With DFT (r2SCAN), we obtain for cubic ZrN a DOS near EF (about ±0.2 eV) of 0.326 states/eV per atom and an average electron speed at the Fermi level of 10.41 10⁵ m/s.
Calculations on TaNbN2 (P3m1) with DFT (PBEsol) yield a DOS near EF (about ±0.2 eV) of 0.255 states/eV per atom and an average electron speed at the Fermi level of 3.272 10⁵ m/s.
In experiments on AuSb3 (Im-3m), the volume is 28.09 Å³/atom (diffraction). With PET-OMat-S (machine-learned potential), we obtain for AuSb3 (#123) a volume per atom of 27.4 Å³/atom.
Calculations on inverse perovskite Ca3SnO (uniaxial [001] strain of +1.5%) with DFT (PBE) (remark: without LO-TO splitting) yield a highest Γ-point phonon frequency of 285 cm^-1.
With DFT (r2SCAN), we obtain for Si4C3Ge (Amm2) (-2% uniaxial strain along [001]) a DOS near EF (about ±0.2 eV) of 0.090 states/eV per atom, a strain energy per atom of 4.032 meV/atom and a uniaxial normal stress (compression negative) of -4.881 GPa.
With PW91, we obtain for TlInAs2 (P4/mmm) (remark: doubtful: it includes the strain energy of another functional's geometry) a formation energy per atom of 0.12 eV per atom.
With r2SCAN+rVV10, we obtain for Re2WTiTe8 (#6) (pressure: 1 GPa) a computed electronic band gap of 0.00 eV.
With DFT (r2SCAN), we obtain for defect chalcopyrite CdAl2S4 (#82) (+2.4% (110) biaxial strain) an electron band mass of 0.28 m0.
In experiments on unstrained Nb6C5 (C2/m), the volume is 12.00 Å³/atom (diffraction). Calculations on monoclinic Nb6C5 (uniaxial [100] strain of +1.2%) with DFT (PBE) yield a volume per atom of 12.3 Å³/atom.
With WC, we obtain for anti-NiAs-type NbN a DOS near EF (about ±0.2 eV) of 0.206 states/eV per atom and an average electron speed at the Fermi level of 4.565 10⁵ m/s.
Calculations on SrPbZrTiO6 (#25) with DFT (PBEsol) yield a formation energy per atom of -2.90 eV per atom.
Calculations on VNCl (#65) (pressure: 4 GPa) with r2SCAN+D3(BJ)-ATM yield a net magnetic moment μ of 0.23 Bohr magnetons per atom.